How well do first-principles methods describe SmFeB4 (Pbam)?

Volume: expt.: 9.92 Å³/atom (diffraction) | calculated: DFT-r2SCAN 10.01 Å³/atom